Simulation summary

compound & symmetry & case & experiment & method & remark & result \\
\hline
ordered MgS$_{0.25}$Se$_{0.25}$Te$_{0.5}$ & Cm, No. 8 & - & - & hybrid DFT (HSE06) & - & calculated bandgap energy 2.46 eV \\
PdSr$_{2}$ & Fm-3m, No. 225 & - & - & DFT (PBEsol) & - & bulk modulus K 30 GPa \\
In2PSb & C2/m & - & - & DFT (PBEsol) & without LO-TO splitting & top zone-centre optical mode 184 cm^-1 \\
Cr$_{6}$O & P-31m, No. 162 & - & - & r2SCAN+rVV10 & - & volume per atom 10.7 A^3/atom \\
ilmenite-type NbLiO$_{3}$ & - & biaxial ε$_{∥}$ = +0.5%, (0001) plane & unstrained NbLiO3 (R3c): electronic permittivity = 4.5 (single crystal, at 1060 nm, square of refractive index at 1.06 um), size of the birefringence = 0.09 (single crystal, at 589 nm); unstrained NbLiO3 (trigonal, R3c): refractive index = 2.286 (at 633 nm) & DFT (r2SCAN) & - & wavenumber of the lowest-lying optical phonon at the Brillouin zone centre (negative if imaginary) 172.8 cm^-1; orientationally averaged electronic relative permittivity ε$_{r}$,∞ 4.149; isotropically averaged refractive index n(λ → ∞) 2.037; Δn (n$_{e}$ − n$_{o}$) -0.391 \\
Zn$_{2}$PtTi$_{3}$ & P4mm, No. 99 & - & - & DFT (r2SCAN) & - & electronic density of states near the Fermi level (within about 0.2 eV) 0.522 states/eV per atom; shear modulus (VRH average) 66.07 GPa; polycrystalline Young's modulus (Hill) 171.7 GPa; elastic stiffness constant C$_{11}$ 185.3 GPa; elastic stiffness constant C$_{12}$ 133.2 GPa; elastic stiffness constant C$_{13}$ 115.2 GPa \\
CaMn2P2 & P-3m1 & -1.5% uniaxial strain along [0001] & - & hybrid DFT (HSE06) & - & magnetic moment 2.00 μB per atom \\
MgY2ScN & P4/mmm & - & - & vdW-DF2 & - & electronic density of states near the Fermi level (within about 0.2 eV) 0.701 states/eV per atom \\
Sc2SiSe & R-3m & - & - & DFT (PBEsol) & - & wavenumber of the lowest-lying optical phonon at the Brillouin zone centre (negative if imaginary) 178.4 cm^-1 \\
Cs$_{2}$SeS$_{2}$ & Cmc2$_{1}$, No. 36 & - & - & DFT (r2SCAN) & - & formation energy from the elements -1.01 eV per atom \\
BeMgZn2Te4 & P-42m & - & - & BEEF-vdW & - & electron effective mass m* 0.14 m_0 \\
Mg3IrGa3Ge2 & P-62m & - & - & r2SCAN+SOC & doubtful & electronic density of states near the Fermi level (within about 0.2 eV) 0.372 states/eV per atom \\
Ba$_{2}$KO$_{6}$At & R-3, No. 148 & - & - & DFT (r2SCAN) & - & formation energy from the elements -1.83 eV per atom \\
MoGeO$_{2}$ & C2/m, No. 12 & - & - & DFT (r2SCAN) & doubtful & electronic density of states near the Fermi level (within about 0.2 eV) 0.328 states/eV per atom \\
Nb$_{4}$N$_{5}$ & I4/m, No. 87 & biaxial ε$_{∥}$ = +0.8%, (001) plane & unstrained Nb4N5 (I4/m): a = 6.873, c = 4.298 Å (diffraction) & DFT (r2SCAN) & - & a-axis lattice constant 6.938 angstrom; c 4.262 angstrom; crystallographic density D$_{x}$ 7.150 g/cm³; mean nearest-neighbour distance 2.112 angstrom; min. Nb–1NN distance 2.089 angstrom; largest Nb–ligand distance in the first coordination shell 2.240 angstrom \\
PtNbTa$_{3}$ & Cm, No. 8 & - & - & optB88-vdW & doubtful: it includes the strain energy of another functional's geometry & mixing enthalpy with respect to C2/m Nb$_{4}$Pt and C2/m Ta$_{4}$Pt 4.527 meV/atom \\
ordered Sr$_{0.5}$Ca$_{0.5}$Sc$_{2}$O$_{4}$ & F-43m, No. 216 & - & - & hybrid DFT (HSE06) & without LO-TO splitting & top zone-centre optical mode 652 cm^-1 \\
In3Al2As5 & R3m & +1.5% uniaxial strain along [0001] & - & hybrid DFT (HSE06) & - & calculated lowest direct band-gap energy E$_{dir}$ 0.888 eV; E$_{strain}$ 2.050 meV/atom; uniaxial stress (tension positive) 1.672 GPa \\
B2 MgAu & Pm-3m, No. 221 & biaxial ε$_{∥}$ = +1.5%, (001) plane & - & hybrid DFT (HSE06) & - & calculated bandgap energy 0.00 eV \\
M-type TaYO$_{4}$ & - & under uniaxial strain of +3% in the [100] direction & - & HSE06+BSE & - & E$_{b}$^exc of the direct-exciton ground state 0.825 eV; lowest bright exciton energy 5.481 eV; n$_{BSE}$(589 nm) 2.151 \\
ordered Sn$_{0.4}$Si$_{0.2}$Ge$_{0.4}$ & R3m, No. 160 & - & - & HISS & - & calculated bandgap energy 0.00 eV \\
wurtzite ZnSe & P6$_{3}$mc, No. 186 & biaxial ε$_{∥}$ = +2%, (11-20) plane & unstrained ZnSe (wurtzite, P63mc): band gap = 2.83 eV & DFT (r2SCAN) & - & calculated bandgap energy 1.66 eV \\
Ba2Lu2O5 & P4/mmm & at 12 GPa & - & DFT (r2SCAN) & - & static relative permittivity 26.4 \\
rutile-type TaO$_{2}$ & - & - & - & DFT (PBEsol) & without LO-TO splitting & top zone-centre optical mode 675 cm^-1 \\
alpha-NaN$_{3}$ & - & - & NaN3 (R-3m): electronic permittivity = 2.2, refractive index = 1.38 (in the basal plane) & r2SCAN+D3(BJ) & - & orientationally averaged electronic relative permittivity ε$_{r}$,∞ 2.369; isotropically averaged refractive index n(λ → ∞) 1.539 \\
wurtzite CdS & - & +1.5% shear deformation between [0001] and [1-100] & - & vdW-DF-cx & - & wavenumber of the lowest-lying optical phonon at the Brillouin zone centre (negative if imaginary) 34.30 cm^-1 \\
TiSi2S6 & P-31m & - & - & LAK & - & formation energy from the elements -0.69 eV per atom \\
ordered HgSn$_{0.5}$Ge$_{0.5}$P$_{2}$ & I-4, No. 82 & - & - & DFT (PBEsol) & - & elastic stiffness constant C$_{44}$ 44.94 GPa; Poisson's ratio (Hill) 0.292; longitudinal wave velocity of the polycrystalline aggregate 4.279 km s⁻¹; S-wave velocity of the polycrystalline material 2.319 km s⁻¹; elastic Debye temperature θ$_{D}$ 268.8 K \\
NbRbSe$_{3}$ & Cmc2$_{1}$, No. 36 & biaxial ε$_{∥}$ = -1%, (001) plane & - & SCAN & doubtful: the gap is so narrow that the bands may be crossed or inverted & calculated bandgap energy 0.07 eV \\
PbGaSc$_{3}$ & Pm-3m, No. 221 & - & - & DFT (LDA) & - & wavenumber of the lowest-lying optical phonon at the Brillouin zone centre (negative if imaginary) 61.00 cm^-1 \\
Al$_{2}$Ga$_{2}$Sc$_{3}$N$_{7}$ & R-3m, No. 166 & using the Sc$_{3}$In$_{2}$Al$_{2}$N$_{7}$ cell parameters & - & DFT (r2SCAN) & without LO-TO splitting & top zone-centre optical mode 681 cm^-1 \\
Ag2SnF6 & P-31m & on the lattice of Na2SnF6 & - & SG4 & doubtful & static relative permittivity 7.5 \\